Computed values

Task: estimate the r²SCAN result for TlGeCl₃ (No. 173).
Answer: volume 31.5 Å³/atom

Q: What does r²SCAN give for Mn3RuC (P-4m2)?
A: The volume is 11.9 Å³/atom.

Q: What does r2SCAN+rVV10 give for Rb2CuInI6 (I4)?
A: The volume is 38.0 Å³/atom.

Q: What does r²SCAN give for Li2B2S5 (Fmm2)?
A: The volume is 20.3 Å³/atom.
In the lab, Li2B2S5 (Cmcm) shows a volume of 19.45 Å³/atom (diffraction).

Task: estimate the r²SCAN result for layered LiCoO₂.
Answer: volume 7.9 Å³/atom
As measured, it has a volume of 8.06 Å³/atom (diffraction).

Task: estimate the r²SCAN result for UPdAs (No. 12).
Answer: volume 20.9 Å³/atom

Task: estimate the r2SCAN+U result for Ca₂Fe₂O₅ (No. 46).
Answer: volume 12.4 Å³/atom
Experiment gives Ca2Fe2O5 (Pnma) a volume of 12.40 Å³/atom (diffraction).

Task: estimate the r2SCAN+rVV10 result for Na₃BiZnS₄ (No. 160).
Answer: volume 21.6 Å³/atom

Task: estimate the r²SCAN result for Lu3InS6 (Fdd2).
Answer: volume 23.8 Å³/atom

Q: What does r²SCAN give for LiAuF₂ (No. 194)?
A: The volume is 11.9 Å³/atom.

Q: What does r2SCAN+rVV10 give for NbRhSn half-Heusler?
A: The volume is 19.4 Å³/atom.
Experimentally, it has a volume of 19.21 Å³/atom (diffraction).

Task: estimate the r2SCAN+U result for FeScTa₂O₈ (No. 10).
Answer: volume 11.5 Å³/atom

Q: What does GGA-PBE give for Ce₂LuCo₆ (No. 164) (treated as non-magnetic)?
A: The volume is 14.6 Å³/atom.

Q: What does r2SCANh give for Na2TiTeO6 (P21/c)?
A: The volume is 10.8 Å³/atom.

Q: What does r²SCAN give for SmCu₂O₄ (No. 15)?
A: The volume is 11.3 Å³/atom.

Task: estimate the GGA-PBE result for NaLiBe₂F₆ (No. 15).
Answer: volume 10.6 Å³/atom

Q: What does r2SCANh give for TlLuO₂ (No. 194)?
A: The volume is 16.0 Å³/atom.

Task: estimate the GGA-PBE result for PrFe2SiC (Cmcm).
Answer: volume 14.2 Å³/atom

Q: What does HSEsol give for BeSe (P42/mnm)?
A: The volume is 17.6 Å³/atom.

Task: estimate the r2SCAN+U result for KV₂O₅ (No. 67).
Answer: volume 16.6 Å³/atom

Task: estimate the r²SCAN result for LuBiO4 (P-1).
Answer: volume 13.1 Å³/atom

Task: estimate the r²SCAN result for Rh₃Tl₄In₂ (No. 140).
Answer: volume 21.4 Å³/atom

Q: What does r²SCAN give for W₂Mn₃B₅ (No. 38)?
A: The volume is 9.4 Å³/atom.

Q: What does r2SCAN+rVV10 give for CsAlF₄ (No. 189)?
A: The volume is 15.6 Å³/atom.
In experiments on CsAlF4 (P-62m), the volume is 16.12 Å³/atom (diffraction).

Task: estimate the r²SCAN result for LiTcO₄ (No. 14).
Answer: volume 17.7 Å³/atom

Task: estimate the GGA-PBE result for Ba₂BiNbO₆ (No. 146) (treated as non-magnetic).
Answer: volume 16.2 Å³/atom

Task: estimate the r2SCAN+rVV10 result for KMg₂PCl₂ (No. 164).
Answer: volume 25.7 Å³/atom

Q: What does r²SCAN give for Li₂LuBO₄ (No. 121)?
A: The volume is 8.5 Å³/atom.

Task: estimate the rev-vdW-DF2 result for C₄S₄Cl₂ (No. 1).
Answer: volume 19.9 Å³/atom

Task: estimate the r²SCAN result for scheelite-type NaTcO4 (I41/a).
Answer: volume 13.7 Å³/atom

Task: estimate the r²SCAN result for TiBe₂Si₂ (No. 123).
Answer: volume 12.5 Å³/atom

Q: What does r²SCAN give for HfFe₃Ir₈ (No. 189)?
A: The volume is 14.3 Å³/atom.